Compound & Symmetry & System & Theory & Remark & Formation energy per atom [eV atom⁻¹] & lab value \\
\hline
TiZnGa & P63/mmc & - & DFT-HSE06 & - & -0.4 & - \\
Cu2PtAg & P2/c & superlattice with a 2 + 2 repeat & DFT-PBEsol & - & 0.0 & - \\
CsRbMgCdSb2 & Pm & 2 + 2 superlattice & DFT-PBEsol & - & -0.5 & - \\
CdCrHf2 & P4/mmm & - & TM & doubtful: it includes the strain energy of another functional's geometry & 0.0 & - \\
AuHgCuLa & C2/m & superlattice with a 2 + 2 repeat & vdW-DF-C09 & doubtful: it includes the strain energy of another functional's geometry & -0.4 & - \\
BiK2SbS2Te2 & Pm & superlattice with a 3 + 3 repeat & MACE-MPA-0 (machine-learned potential) & - & -0.7 & - \\
ZrTl3Cd3 & R3m & 2 + 2 superlattice & DFT-PBEsol & - & 0.0 & - \\
Mo4C3 & R-3m & - & DFT-r2SCAN & - & 0.0 & - \\
Ti4Sn2CP & P-6m2 & 2 + 2 superlattice & PET-OMat-S (machine-learned potential) & - & -0.7 & - \\
Zr6CN & P312 & - & r²SCAN+rVV10 & doubtful: it includes the strain energy of another functional's geometry & -0.8 & - \\
SnHg2GeAs4 & I-4 & - & vdW-DF2 & doubtful: it includes the strain energy of another functional's geometry & 0.2 & - \\
KAuCl4 (potassium tetrachloroaurate) & C2/c & - & DFT-r2SCAN & - & -1.1 & KAuCl4 (P21/c): formation enthalpy = -1.052 eV/atom (isoperibol solution calorimetry) \\
Ag2ScInS4 & P2221 & 2 + 2 superlattice & DFT-PBEsol & - & -0.8 & - \\
Ca4Ba2SeTe5 & C2/m & - & PET-OMAD-S+D3(BJ) (machine-learned potential) & - & -1.7 & - \\
Pd2Si (palladium silicide) & Fm-3m & - & RPA@r²SCAN & - & -0.6 & Pd2Si (P-62m): formation enthalpy = -240.2 kJ/mol, or -0.8297 eV/atom \\
GaAuCu2Se2S2 & P-42m & superlattice with a 2 + 2 repeat & DFT-r2SCAN & - & -0.3 & - \\
rhombohedral AlBiO3 & R3c & - & DFT-HSE06 & - & -2.1 & - \\
Ga2Ni4FeMn & P4/mmm & - & DFT-HSE06 & doubtful: it includes the strain energy of another functional's geometry & -0.4 & - \\
Ti2ZrHfGe2 & P4mm & superlattice with a 1 + 1 repeat & rSCAN & doubtful: it includes the strain energy of another functional's geometry & -0.8 & - \\
Ru3AsP & P-3m1 & 2 + 2 superlattice & DFT (LDA) & - & -0.3 & - \\
HfCrCN & I-4m2 & superlattice with a 1 + 1 repeat & r²SCAN+rVV10 & - & -1.0 & - \\
chalcopyrite zinc silicon arsenide & I-42d & - & DFT-PBEsol & - & -0.2 & formation enthalpy = -0.241 eV/atom \\
Nb4ScZrHf2 & Cmm2 & superlattice with a 1 + 1 repeat & optB86b-vdW & doubtful: it includes the strain energy of another functional's geometry & 0.1 & - \\
GaAlFe2Cr4 & Pmmm & superlattice with a 1 + 1 repeat & DFT-PBEsol & - & -0.1 & - \\